Calculated properties

rev-vdW-DF2 gives SnCdO2 (#8) (-1.5% equibiaxial strain in (010)) an energy relative to the unstrained cell of 2.226 meV/atom and a mean in-plane stress, positive in tension of -1.478 GPa.
DFT (r2SCAN) gives GaVC2 (#186) a calculated smallest direct gap of 0.906 eV.
PBE+U gives Cu4MnFe3O8 (R-3m) a largest spin moment on one atom of 4.290 μB.
r²SCAN+rVV10 gives HfVSi (F-43m) a magnetic moment of 1.62 μB per atom.
MACE-MPA-0 (machine-learned potential) gives Li3Ga (Fm-3m) (-1% uniaxial strain along [111]) an energy relative to the unstrained cell of 0.302 meV/atom and a uniaxial stress, positive in tension of -0.605 GPa.
PBE+U gives Sr2HfTiO6 (P4mm) an energy relative to the P4/mmm structure of 0.00 meV/atom.
DFT (PBEsol) predicts that MgPbO2 (#38) (-1.5% equibiaxial strain in (010)) has a lattice constant a of 3.028 Å, a lattice constant b of 3.074 Å, a lattice constant c of 11.84 Å, a density of 7.945 g/cm³, a mean distance to the nearest neighbour of 2.135 Å and a shortest distance from O to its first shell of neighbours of 1.993 Å.
PET-MAD-S 1.6 (machine-learned potential) predicts that Y2Sc5N7 (#166) (+3% equibiaxial strain in (0001)) has an energy relative to the unstrained cell of 26.61 meV/atom and a mean in-plane stress, positive in tension of 11.06 GPa.
As measured, ZrO2 (P42/nmc) has a highest zone-centre phonon of 648 cm⁻¹ (tetragonal, powder, Raman spectroscopy). PET-MAD-S 1.6 (machine-learned potential) gives t-zirconium dioxide (remark: without LO-TO splitting) a highest zone-center phonon of 647 cm⁻¹.
rSCAN predicts that W2MoO9 (#65) (+2% equibiaxial strain in (001)) (remark: doubtful) has an electron effective mass of 0.26 electron masses.
DFT (PBEsol) predicts that Li3SbNi2O6 (C2/m) (C2/m order with 56% unlike pairs) (remark: doubtful: it includes the strain energy of another functional's geometry) has an energy relative to the C2/m order with 67% unlike pairs of 38.98 meV/atom.
AM05 predicts that Ga2Al3As4Sb (#160) (remark: doubtful: the gap is so narrow that the bands may be crossed or inverted) has a calculated smallest direct gap of 0.098 eV.